Task: estimate the r2SCAN meta-GGA result for La2Rh2Pd (Immm).
Answer: V/N 22 Å³ per atom

Task: estimate the PET-MAD-S 1.6 (machine-learned potential) result for Mg2Cd3Se3Te2 (R3m).
Answer: V/N 30 Å³ per atom

Q: What does PET-OMAD-S (machine-learned potential) give for orthorhombic As1 Ga5 Sb2 Se3 (Pmm2, orthorhombic)?
A: The V/N is 26 Å³ per atom.

Q: What does r2SCAN+D3(BJ)-ATM give for tetragonal Cd1 Ge1 K2 Se4 (I-42m, tetragonal)?
A: The V/N is 27 Å³ per atom.

In experiments on Ag3 Sb1 (Pmmn), the volume is 19.03 Å³/atom (diffraction).
Task: estimate the GGA-PBEsol result for orthorhombic Ag3 Sb1 (Pmmn, orthorhombic).
Answer: V/N 19 Å³ per atom

Task: estimate the GGA-PBEsol result for hexagonal Be1 S1 Te2 Zn2 (P63mc, hexagonal).
Answer: V/N 23 Å³ per atom

Task: estimate the HSE06 hybrid DFT result for Pb2SnSeTe2 (P3m1).
Answer: V/N 32 Å³ per atom

Q: What does MACE-MPA-0 (machine-learned potential) give for orthorhombic Au3 Ba4 Pd1 (Pmm2, orthorhombic)?
A: The V/N is 34 Å³ per atom.

Q: What does PET-MAD-S 1.6 (machine-learned potential) give for orthorhombic At2 Cd1 (Fdd2, orthorhombic)?
A: The V/N is 44 Å³ per atom.

Task: estimate the GGA-PBEsol result for tetragonal Ir1 Ni4 Sc5 (P4/mmm, tetragonal).
Answer: V/N 15 Å³ per atom

Task: estimate the vdW-DF result for orthorhombic Ge1 Sn3 Te4 (Amm2, orthorhombic).
Answer: V/N 37 Å³ per atom

Task: estimate the rSCAN result for Sc2PN (P4/mmm).
Answer: V/N 15 Å³ per atom

Task: estimate the r2SCAN meta-GGA result for tetragonal Hf1 Mn3 Ta2 (P4/mmm, tetragonal).
Answer: V/N 15 Å³ per atom

Task: estimate the GGA-PBEsol result for KRbU2O6 (Fm-3m).
Answer: V/N 16 Å³ per atom

Task: estimate the rev-vdW-DF2 result for orthorhombic Hf2 Si3 Zr4 (Amm2, orthorhombic).
Answer: V/N 19 Å³ per atom

Q: What does SevenNet-l3i5+D3(BJ) (machine-learned potential) give for hexagonal Cs1 Mo3 Te3 (P63/m, hexagonal)?
A: The V/N is 29 Å³ per atom.

Q: What does HSE06 hybrid DFT give for α-magnesium sesquicarbide?
A: The V/N is 13 Å³ per atom.

Task: estimate the revTPSS result for tetragonal Cu2 Pt3 W1 (P4/mmm, tetragonal).
Answer: V/N 14 Å³ per atom

Task: estimate the GGA-PBEsol result for orthorhombic Mn3 Ni4 Pt1 (Cmmm, orthorhombic).
Answer: V/N 12 Å³ per atom

Q: What does PET-OMat-S (machine-learned potential) give for hexagonal Nb1 Ni2 (P63/mmc, hexagonal)?
A: The V/N is 13 Å³ per atom.

Task: estimate the r2SCAN meta-GGA result for tetragonal Al1 Mg1 Pt2 (I4/mmm, tetragonal).
Answer: V/N 15 Å³ per atom

In experiments on ZnTa2O6 (Pbcn), the volume is 11.32 Å³/atom (diffraction).
Task: estimate the r2SCAN+rVV10 result for orthorhombic zinc tantalate (Imm2, orthorhombic).
Answer: V/N 12 Å³ per atom

Measurements on CoSe2 (Pa-3) find a volume of 16.76 Å³/atom (diffraction).
Q: What does GGA-PBEsol give for orthorhombic cobalt diselenide?
A: The V/N is 16 Å³ per atom.

Task: estimate the MACE-MPA-0 (machine-learned potential) result for PdCuZnAl (P4mm).
Answer: V/N 14 Å³ per atom